Calculated properties

NiWO4 [P2/c], (001) surface, 9.8 Å film
functional: hybrid DFT (HSE06)
largest atomic spin magnetic moment: 1.721 Bohr magnetons

W₂S₃Se [Cm], 2D sheet, number of layers: 1
functional: PBE+D3(BJ)
cleavage energy: 0.56 J/m²

Sn₂SeS₃ [P3̄m1], 2D sheet, 3L
functional: PBE+D3(BJ)
VBM depth below vacuum: 6.41 eV

FeB-type TiSi [Pnma], (010) surface plane, d_slab = 3.6 Å
functional: WC
work function φ: 4.08 eV

P-AlTi₃C
functional: DFT (r2SCAN)
cell length a: 4.171 Å
measured: a = 4.15 Å (ordered fcc)

Pt₃SSe₅, 2D sheet
functional: DFT-PBE
remark: doubtful
VBM depth below vacuum: 5.63 eV

C [Fd-3m], Si substituting for C, 1 in 54
functional: BLYP
remark: doubtful: it includes the strain energy of another functional's geometry
substitutional energy: 3.94 eV

SiGe₅N₈ [Pm], Sb-on-Ge substitution (Sb_Ge) (site 2 of 5), dopant: Sb, 20%
functional: PBE0
remark: doubtful
calculated widest band gap in the vicinity of the Fermi level: 1.480 eV

Ga₅As₃Sb₂ [Cm], (010) surface plane, d_slab = 8.4 Å
functional: SCAN
remark: doubtful: it includes the strain energy of another functional's geometry
E_surf: 0.61 J/m²

Th4As3P [Im-3m]
functional: DFT (r2SCAN)
compression modulus: 103 GPa

Hf8C5 [R-3m], O substituting for C (site 3 of 3), 1 in 10
functional: DFT-PBE
density of states within about 0.4 eV of the Fermi energy: 0.365 states/eV per atom

2H-WS₂ [P6₃/mmc], Sb-on-S substitution (Sb_S), +2.4% biaxial strain in the (0001) plane, 1/16 doping
functional: PET-OMat-S+D3(BJ) (machine-learned potential)
substitutional energy: 2.20 eV

TaYC₂ [R3̄m]
functional: PET-OMAD-S (machine-learned potential)
cell volume per atom: 12.8 Å³ per atom

Sc₂Ge₂S₅ [P3̄m1], 2D sheet, 2L
functional: rev-vdW-DF2
electron affinity (EA): 5.19 eV

Ti₂Hf₂CN [Pm]
functional: PET-OMAD-S (machine-learned potential)
shear modulus (VRH average): 118.2 GPa
Hill-averaged Young's modulus: 291.2 GPa
Poisson's ratio νH in the Hill approximation: 0.231

In₂PSb [R3m], (112̄0) surface plane, d_slab = 4.4 Å
functional: DFT-PBE
remark: doubtful: it includes the strain energy of another functional's geometry
E_surf: 0.33 J/m²

NiCoHfSi₂ [I4̄m2], (100) surface plane, d_slab = 5.6 Å
functional: RPBE
work function φ: 4.22 eV

orthorhombic tridymite (SiO₂) [C222₁], (110) surface plane, d_slab = 13.2 Å
functional: DFT (LDA)
calculated minimum direct band gap: 1.460 eV
measured: bulk SiO2 (P42/mnm): optical gap = 8.75 eV (single crystal, 290 K, optical absorption threshold)

TaMoSSe3 [P3m1], As substituting for Se (site 2 of 3), 1 in 12
functional: PBE+D3(BJ)
density of states within about 0.4 eV of the Fermi energy: 0.480 states/eV per atom

zinc-blende BP [F4̄3m], O-on-P substitution (O_P), 1 out of 27
functional: DFT-PBEsol
total spin moment ms of the cell: 0.924 Bohr magnetons
largest atomic spin magnetic moment: 0.237 Bohr magnetons

Hf5ZrN6 [P-62m]
functional: DFT-PBE
cell volume per atom: 11.8 Å³ per atom

Al₂In₄B₂SbAs₇ [Amm2]
functional: MACE-MPA-0 (machine-learned potential)
shear modulus (VRH average): 22.39 GPa
Hill-averaged Young's modulus: 59.78 GPa
highest Gamma-point phonon wavenumber of the calculated cell: 392.6 cm^-1
ΔH_mix relative to In₂AlBSb₄ (Pmm2) and In₂AlBAs₄ (Pmm2): -5.614 meV/atom
Poisson's ratio νH in the Hill approximation: 0.335
calculated Vickers hardness (empirical relation): 3.381 GPa

NiH [Fm3̄m], (110) surface plane, d_slab = 15.8 Å
functional: revPBE
calculated VBM–CBM gap: 0.00 eV

Ru₂YSi₂ [I4/mmm], neutral native Ru interstitial (Ruᵢ), vs. pure elements, 25 atoms/cell
functional: PET-MAD-S 1.6 (machine-learned potential)
formation enthalpy: 3.06 eV